| Compound | Space group | Functional | Result | measured |
|---|---|---|---|---|
| wurtzite CdTe | P63mc | PET-OMAD-S+D3(BJ) (machine-learned potential) | elastic constant C$_{44}$ 11.12 GPa; ν$_{VRH}$ 0.372; longitudinal sound velocity v$_{l}$ (polycrystalline) 3.185 km s⁻¹; polycrystalline transverse sound velocity 1.438 km s⁻¹; θ$_{D}$ from elastic constants 150.6 K | CdTe (F-43m): Poisson's ratio = 0.4, Debye temperature = 158 K (from elastic constants, from measured elastic constants); CdTe (zincblende, F-43m): longitudinal speed of sound = 3.35 km/s, transverse speed of sound = 1.7 km/s (300 K) |
| Zr$_{2}$CSi | Pmmn | LDA | N(E) within ~0.2 eV of E$_{F}$ 0.272 states/eV per atom | - |